Mg1 Ni2 Zr1 (Amm2)
functional: vdW-DF3-opt1
remark: doubtful
average electron speed at the Fermi level: 2.976 10⁵ m/s

C1 Pb1 Si1 (P-3m1)
functional: PET-OMat-S (machine-learned potential)
formation energy from the elements: 0.75 eV/atom

Sb1 Te1 (I4/mmm)
functional: HSE06
lowest zone-centre optic mode frequency (negative when imaginary): 57.23 cm-1

Mg1 Pb2 Se3 (P-3m1), +1.2% (0001) biaxial strain
functional: PBEsol
hole effective mass mh* harmonically averaged over directions: 0.159 m₀
strain energy Es: 1.812 meV atom⁻¹
avg. in-plane stress (+ = tension): 0.952 GPa

PbSnSSe (R3m), +1.6% biaxial strain in the (0001) plane
functional: PBEsol
mean atomic volume: 26.4 A^3/atom

Au5 V1 (P2/m), +1.5% (001) biaxial strain
functional: vdW-DF-cx
calculated energy band gap: 0.00 eV

Ga2 In1 Pd3 Rh3 Zn3 (Cmm2)
functional: r2SCAN
lowest zone-centre optic mode frequency (negative when imaginary): 62.68 cm-1

In1 Ta8 (I4/mmm)
functional: r2SCAN
D(E) averaged from about 0.2 eV below to about 0.2 eV above EF: 0.918 states/eV per atom

In1 N1 Sc2 Y1 (P4/mmm)
functional: r2SCAN
unit-cell edge length a: 4.503 Å
length of lattice vector c: 4.750 Å
calculated density: 5.305 g cm⁻³
average distance from each atom to its closest neighbor: 2.463 Å
average distance d_avg from N to the 6 nearest atoms: 2.293 Å

Si1 Ta1 Ti1 (I4/mmm)
functional: MACE-MPA-0 (machine-learned potential)
G_VRH: 104.5 GPa
VRH-averaged elastic modulus E: 261.5 GPa
second-order elastic constant C11: 264.5 GPa
second-order elastic constant C12: 155.0 GPa
second-order elastic constant C13: 94.06 GPa
second-order elastic constant C33: 367.5 GPa

Mo1 Nb1 P3 Ti1 (R3)
functional: r2SCAN
mean atomic volume: 15.2 A^3/atom

TiMoWAl (P4mm)
functional: BEEF-vdW
mean atomic volume: 15.9 A^3/atom

Cu2 Ge1 Te3 (P31m)
functional: HSE06
remark: doubtful: it includes the strain energy of another functional's geometry
formation energy from the elements: -0.11 eV/atom
expt.: Cu2 Ge1 Te3 (phase not stated): formation enthalpy = -0.159 eV/atom (298 K, EMF)

C1 Ge3 Pb1 Si2 Sn1 (Cm)
functional: HISS
mean atomic volume: 21.5 A^3/atom

Ba4 Ca1 S5 (I4/mmm)
functional: LMBJ
electron band mass: 0.56 m₀

Al1 N2 Sc1 (P4/mmm), +2.4% (001) biaxial strain, out-of-plane dimension fixed
functional: LDA
calculated energy band gap: 0.65 eV

Al2 Ba2 Ga2 S5 Se3 (P1)
functional: r2SCAN
electron band mass: 0.38 m₀

Ac3 Br3 Cl1 H3 I2 (Cm)
functional: PET-OMat-S+D3(BJ) (machine-learned potential)
lowest zone-centre optic mode frequency (negative when imaginary): 40.31 cm-1

Al1 Cu2 Ga1 S3 Se1 (P1)
functional: GAM
hole effective mass mh* harmonically averaged over directions: 0.703 m₀

MgAl2O4 (Cmcm)
functional: MACE-MPA-0 (machine-learned potential)
mean atomic volume: 8.8 A^3/atom
expt.: MgAl2O4 (Fd-3m): volume = 9.42 Å³/atom (diffraction)

ZnY (Pm-3m), on the lattice of MgY
functional: LDA
remark: without LO-TO splitting
highest Γ-point phonon frequency: 88 cm-1

Pt1 Te2 (Fd-3m)
functional: TASK
calculated energy band gap: 0.39 eV
expt.: Pt1 Te2 (1T monolayer, P-3m1): band gap = 0.51 eV (monolayer, film, scanning tunneling spectroscopy)

Bi2AsS2 (C2/m)
functional: SevenNet-l3i5 (machine-learned potential)
formation energy from the elements: -0.21 eV/atom

zinc blende BP (F-43m), uniaxial strain ε = +2% along [110]
functional: r2SCAN
εs: 8.8
expt.: unstrained BP (cubic, F-43m): static permittivity = 11 (298 K)